Simulation summary

## KF (Fm-3m), +1.5% uniaxial strain along [111]
DFT-PBEsol results
lowest zone-center optical phonon frequency (negative if imaginary): 179.9 cm^-1
direction-averaged optical dielectric constant: 2.016
directionally averaged long-wavelength refractive index: 1.420
signed birefringence (n_ε − n_ω): 0.004
experiment: unstrained KF (Fm-3m): electronic permittivity 1.85; unstrained KF (cubic, Fm-3m): refractive index 1.38 (single crystal, at 300 nm, 298 K)

## ordered W₀.₂₅Mo₀.₇₅S₂ (Cm)
PBE+D3(BJ) results
directionally averaged hole effective mass (harmonic mean): 0.679 m0
shear modulus (VRH average): 46.16 GPa
aggregate Young's modulus Y (VRH): 111.0 GPa
polycrystalline Poisson's ratio ν (Hill average): 0.203

## intermetallic Ni₃Ag₃Al₂ (Pmm2), +2% biaxial strain in the (001) plane
DFT-PBE results
lattice parameter a: 4.431 Å
b-axis lattice constant: 5.632 Å
unit-cell edge length c: 4.627 Å
crystal density: 7.962 g cm⁻³
average nearest-neighbor distance: 2.639 Å
shortest bond length from Ni to its first coordination sphere: 2.556 Å

## Al₄TeSe₂S (P3m1), on the lattice of Ga4TeSe2S
r2SCAN+rVV10 results
theoretical minimum vertical band gap: 1.928 eV